DFT results

According to DD-RSH-CAM, Co substituting for Fe in calcite-type FeBO3 (R-3c) (1 in 8) (remark: doubtful: the run may have ended in a false, metastable or unconverged electronic or spin state) has a calculated maximum bandgap in the neighbourhood of the Fermi energy of 4.185 eV, a calculated electronic gap between occupied and empty levels of 4.185 eV and a total magnetization of the cell of 5 μB.
According to hybrid DFT (HSE06), a neutral Pd vacancy in tetragonal PdO (P42/mmc) (32-atom cell) has a calculated maximum bandgap in the neighbourhood of the Fermi energy of 0.822 eV and a calculated electronic gap between occupied and empty levels of 0.000 eV. In the lab, undoped PdO (P42/mmc) shows a band gap of 0.8 eV.
According to SCAN+rVV10, Ir_Si (site 1 of 2) in silica (SiO₂) (Ibam) (sublattice concentration 1/12) has a calculated maximum bandgap in the neighbourhood of the Fermi energy of 1.351 eV and a calculated electronic gap between occupied and empty levels of 1.351 eV. Experiment gives undoped SiO2 (amorphous, fused silica) a band gap of 9.0 eV (298 K).
According to hybrid DFT (HSE06), V substituting for Ge in GeO2 (I4/m) (25% V) (remark: doubtful) has a calculated maximum bandgap in the neighbourhood of the Fermi energy of 1.770 eV. Measurements on undoped GeO2 (rutile, P42/mnm) find a band gap of 4.6 eV (single crystal, spectroscopic ellipsometry).
At the hybrid DFT (HSE06) level, neutral Ga_Zn in zinc gallate (ZnGa₂O₄) (Imma) (28-atom simulation cell) shows a calculated maximum bandgap in the neighbourhood of the Fermi energy of 2.808 eV and a calculated electronic gap between occupied and empty levels of 0.000 eV.
According to DFT (PBEsol), Br substituting for O in ilmenite CdSnO3 (R-3) (1 in 24) has a calculated maximum bandgap in the neighbourhood of the Fermi energy of 0.834 eV and a calculated electronic gap between occupied and empty levels of 0.000 eV. Experimentally, undoped CdSnO3 (ilmenite, R-3) has a band gap of 3.07 eV.
According to PBEsol+D3, Pb substituting for Sn (site 1 of 2) in NaLiSn2Br6 (R3) (1 in 6) has a calculated maximum bandgap in the neighbourhood of the Fermi energy of 2.603 eV and a calculated electronic gap between occupied and empty levels of 2.603 eV.
According to hybrid DFT (HSE06), Pb_Na in NaLiS (P4/nmm) (dopant: Pb, 12.5%) has a calculated maximum bandgap in the neighbourhood of the Fermi energy of 1.803 eV, a calculated electronic gap between occupied and empty levels of 0.870 eV, a total magnetization of the cell of 1 μB and a largest atomic spin magnetic moment of 0.310 μB.